Calculated properties

With r2SCAN, we obtain for pseudobrookite MgO5Ti2 (biaxial ε∥ = +1%, (100) plane) a lattice parameter a of 3.708 Å, a lattice parameter b of 9.825 Å, a lattice parameter c of 10.10 Å, a calculated density of 3.609 g/cc, a mean nearest-neighbour distance of 1.895 Å and a shortest O–neighbor distance in the first coordination shell of 1.816 Å. Experimentally, MgO5Ti2 (Cmcm) has a = 3.739, b = 9.719, c = 10.016 Å (powder XRD, on the paper's own axes). Experimentally, unstrained MgO5Ti2 (Cmcm) has a density of 3.66 g/cm³ (theoretical full density).
Calculations on ordered Si0.5Ge0.5 in P-3m1 (biaxial ε∥ = +0.8%, (11-20) plane) with PBE (remark: without LO-TO splitting) yield a highest optical phonon frequency at Γ of 462 1/cm. When Si0.5Ge0.5 (diamond-type random alloy, Fd-3m) is measured, the highest zone-centre phonon is 490 cm⁻¹ (film, 300 K, Raman scattering).
Calculations on Ruddlesden-Popper O4SnSr2 in I4/mmm ((110)-plane biaxial strain: +1.6%, cell clamped out of plane) with HSE06@PBE yield a theoretical band gap of 4.2 eV. Measurements on unstrained O4SnSr2 (Cmce) find an optical gap of 4.6 eV (roughly, at an unstated temperature, by optical absorption).
Calculations on CTiZr2 in P6_3/mmc (biaxial ε∥ = -1.6%, (0001) plane) with PBEsol yield an average DOS within approximately ±0.2 eV of the Fermi level of 0.624 states/eV per atom, an E(ε) − E(0) of 8.601 meV per atom and an average of the two in-plane principal stresses (tension taken as positive) of -5.114 GPa.
Calculations on a nanosheet of PtSe2 with PBEsol+SOC yield a lowest ω_opt(Γ) (< 0 if imaginary) of 176.8 1/cm.
Calculations on N2NbTi in P4/mmm with PBEsol (remark: doubtful: it includes the strain energy of another functional's geometry) yield an energy per atom referenced to the P2/m structure of 15.70 meV per atom.
Calculations on Pb2ZrTiO6 in I4/m (-1.5% biaxial strain in the (001) plane) with PBE (remark: doubtful) yield a CBM effective mass of 0.81 m_e.
Calculations on AlBNSb in P-6m2 with r²SCAN+rVV10 yield an average volume per atom of 20 A^3/atom.
Calculations on Fe in I4/mmm with r²SCAN+rVV10 yield an average DOS within approximately ±0.4 eV of the Fermi level of 1.073 states/eV per atom and a largest on-site spin moment of 2.414 μ_B. As measured, Fe (γ (fcc), Fm-3m) has an ordered moment of 0.7 μB (for Fe, approximate, metastable γ-Fe at low temperature).
With MACE-MPA-0 (machine-learned potential), we obtain for Ge3Pb in P-6m2 (in the SnGe3 lattice) a lowest ω_opt(Γ) (< 0 if imaginary) of 19.04 1/cm.
With PBEsol, we obtain for CNTi2 in P-6m2 an average DOS within approximately ±0.2 eV of the Fermi level of 0.352 states/eV per atom.
With PBEsol, we obtain for ordered Hf0.5Zr0.5O2 in Pmmm a CBM effective mass of 0.75 m_e.
Calculations on Cu6SnMoS8 in Pm with PBEsol yield a shortest Sn–neighbor distance in the first coordination shell of 2.421 Å and a first-shell Sn bond distance (max.) of 2.428 Å.
Calculations on Fe2Ni9Pt in Cmmm (+0.8% uniaxial deformation along [100]) with PBEsol yield an average volume per atom of 11 A^3/atom.
Calculations on CsO in Immm with r2SCAN yield a theoretical band gap of 2.1 eV.
Calculations on h-BN in P6_3/mmc (at 1.5 gigapascals) with rev-vdW-DF2 yield a lattice parameter a of 2.506 Å, a lattice parameter c of 6.326 Å, a calculated density of 2.395 g/cc, a mean nearest-neighbour distance of 1.447 Å, a shortest N–neighbor distance in the first coordination shell of 1.447 Å and a first-shell N bond distance (max.) of 1.447 Å. Measurements on BN (h-BN, P63/mmc) at ambient pressure find a = 2.504, c = 6.66 Å (298 K, X-ray structural analysis). Measurements on BN (hexagonal, P63/mmc) at ambient pressure find a density of 2.25 g/cm³ (theoretical).